Simulation summary

Compound  Space group  System  Method  Remark  Result  experimental value
monoclinic Al9Pt2  No. 14  biaxial ε_∥ = +0.75%, (001) plane  PBEsol  -  unit-cell edge length a 6.430 Å; b 6.411 Å; lattice parameter c 8.836 Å; ρ 5.810 g/cm^3; average nearest-neighbor distance ⟨d_NN⟩ 2.562 Å; shortest bond length from Al to its first coordination sphere 2.520 Å  -
rhombohedral AlInS3  No. 161  +1.5% shear deformation between [11-20] and [0001]  HSE06@PBE  -  calculated direct band gap 2.433 eV  -
RuNiGe4  R-3m  +3% biaxial strain in the (11-20) plane, other dimensions held  PBEsol  -  average nearest-neighbor distance ⟨d_NN⟩ 2.521 Å; shortest bond length from Ni to its first coordination sphere 2.514 Å; maximum distance from Ni to its first-shell neighbors 2.550 Å  -
orthorhombic TiZrO4  No. 31  biaxial ε_∥ = -1%, (001) plane  LDA  -  hole effective mass (harmonic mean over directions) 3.528 m_0  -
trigonal AlGa2P2As  No. 156  -  MS2  -  calculated E_gap 1.58 eV  -
rhombohedral Bi3Sb5  No. 160  +1.5% biaxial strain in (0001), no Poisson relaxation  MACE-MPA-0+D3(BJ) (machine-learned potential)  -  E(ε) − E(0) 3.837 meV/atom; average in-plane stress (σ_xx + σ_yy)/2 (tensile > 0) 1.267 GPa  -
L10 NiFe  P4/mmm  at 6 GPa  WC  -  net magnetization 1.52 μ_B/atom  Fe0.5Ni0.5 (alloy, Fm-3m) at ambient pressure: saturation moment per atom = 1.69 μB (experimental value quoted from Swartzendruber et al.)
ScInGa2O6  P-3m1  -3% biaxial strain in the (10-10) plane  mBJ  -  calculated direct band gap 4.571 eV  -
orthorhombic Co5Fe3B4  No. 38  [010] axis strained uniaxially by +3%  PET-OMat-S (machine-learned potential)  -  E(ε) − E(0) 5.830 meV/atom; longitudinal stress in uniaxial tension (+) or compression (−) 6.522 GPa  -
orthorhombic PdPtSi2  No. 26  biaxial ε_∥ = +3.6%, (010) plane  PW91  -  electronic density of states near the Fermi level (within about 0.2 eV) 0.251 states/eV per atom  -
trigonal VHf3S8  No. 164  -  LDA+U  -  maximum local spin moment 1.770 μ_B  -
NaCl-type NaI  -  -  PBEsol  -  low-frequency dielectric constant 7.3  static permittivity = 7.28 (298 K)
tetragonal Sr4Sb2O  No. 139  using the Ba4Sb2O cell parameters  PBE  -  lowest ω_opt(Γ) (< 0 if imaginary) -91.99 cm-1  -
monoclinic Ti2SiGe  No. 12  biaxial ε_∥ = +1%, (001) plane  PBEsol  -  electronic density of states near the Fermi level (within about 0.2 eV) 0.601 states/eV per atom; E(ε) − E(0) 1.800 meV/atom; average in-plane stress (σ_xx + σ_yy)/2 (tensile > 0) 2.426 GPa  -
trigonal Hf2N2S  No. 164  -  PET-OMat-S+D3(BJ) (machine-learned potential)  -  lowest ω_opt(Γ) (< 0 if imaginary) 118.0 cm-1  -
monoclinic Pt3NiSi4  No. 6  -  PBE  -  formation enthalpy -0.63 eV/atom  -
beta-Si3N4  P63/m  started as P63  PBE+D3(BJ)  -  mean clamped-ion dielectric constant 4.251  electronic permittivity = 4
rhombohedral Al3Ag  No. 166  using the NiAl3 cell parameters  PBE  -  product of resistivity and electron mean free path along the c direction 8.215 10⁻¹⁶ Ω m²  -
hexagonal Ge3Si3N8  No. 174  -  optB88-vdW  -  calculated direct band gap 3.039 eV  -
YSc2N3  P4/mmm  -  PET-MAD-S 1.6 (machine-learned potential)  -  formation enthalpy -2.08 eV/atom  -
MoRe2S5Se  -  nanosheet  WC  doubtful  CBM depth below vacuum 4.45 eV  -
trigonal WZrN2  No. 164  -  PBE  -  formation enthalpy -0.77 eV/atom  -
cubic SnNiCuPd  No. 216  at 5 GPa  PBEsol  -  unit-cell edge length a 6.040 Å; ρ 10.47 g/cm^3; average nearest-neighbor distance ⟨d_NN⟩ 2.615 Å  -
rhombohedral ScFeLa2O6  No. 148  -  PBE  -  formation enthalpy -2.91 eV/atom  -